Calculations on bcc niobium (+1.5% equibiaxial strain in (001)) with LAK yield a DOS near EF (about ±0.2 eV) of 1.563 states/eV per atom, an average band velocity magnitude at EF of 5.286 10⁵ m/s, a free-carrier plasma energy averaged over all directions of 8.368 eV, a basal-plane Drude plasma energy ħω_p of 8.296 eV, a free-carrier plasma energy in the c direction of 8.510 eV and a bulk resistivity × MFP, directional mean of 4.365 10⁻¹⁶ Ω m². In experiments on unstrained Nb (Im-3m), the plasma energy is 7.91 eV (from infrared Drude fit, optical), the plasma energy is 7.21 eV (from infrared Drude fit, optical) and the product of resistivity and mean free path is 3.72 10⁻¹⁶ Ω m² (the material constant of Mayadas et al.).
With PET-OMat-S (machine-learned potential), we obtain for the Ag-Ti compound AgTi₃ (I4/mmm) a V/N of 17.1 Å3/atom. Measurements on AgTi3 (P4/mmm) find a volume of 17.31 Å³/atom (diffraction).
Calculations on CdZn₂SeTe₂ (I4̄m2) with PET-OMat-S+D3(BJ) (machine-learned potential) yield an arithmetic mean of the Voigt and Reuss shear moduli of 21.69 GPa, an E_VRH of 56.69 GPa, a single-crystal elastic constant C11 of 81.55 GPa, a single-crystal elastic constant C12 of 23.40 GPa, a single-crystal elastic constant C13 of 40.43 GPa and a single-crystal elastic constant C33 of 68.44 GPa.
Calculations on fluorite-type cobalt disilicide with DFT-PBEsol yield a room-temperature resistivity of 9.1 micro-ohm cm. When it is measured, the resistivity is 15 μΩ cm (fluorite, 298 K, approximate).
With DFT-PBE, we obtain for ZrTi2C3 (Immm) a DOS near EF (about ±0.2 eV) of 0.153 states/eV per atom.
With DFT-PBEsol, we obtain for ordered Mg₃Sb₀.₅As₁.₅ (Cm) a ρ of 3.680 g/cm³, a nearest-neighbor distance averaged over all atoms of 2.677 Å, an a-axis length of 15.51 Å, a b-axis length of 4.349 Å, a unit cell dimension c of 7.495 Å and a conventional unit cell angle β of 118.5 degrees.
With DFT-PBE, we obtain for rock-salt MgS (Fm-3m) (+3% uniaxial strain along [110], other dimensions held) a calculated energy gap of 2.46 eV.
Calculations on titanium dichloride (Fm3̄m) with DFT-PBEsol yield a V/N of 19.1 Å3/atom.
With SCAN, we obtain for Ti₂NbCN₂ (I4mm) a DOS near EF (about ±0.2 eV) of 0.303 states/eV per atom.
With DFT (r2SCAN), we obtain for AlB2-type tantalum diboride (remark: without LO-TO splitting) a highest Γ-point phonon frequency of 805 cm^-1.
With HSE06@PBE, we obtain for 2H-tin disulfide a calculated minimum vertical band gap of 2.574 eV. Experiment gives SnS2 (P-3m1) a smallest direct gap of 2.88 eV (CdI2 type, single crystal, forbidden direct transitions, optical absorption).
Calculations on KI (Fm-3m) with DFT-PBE yield a bulk modulus B0 of 11 GPa. When it is measured, the bulk modulus is 11.7 GPa.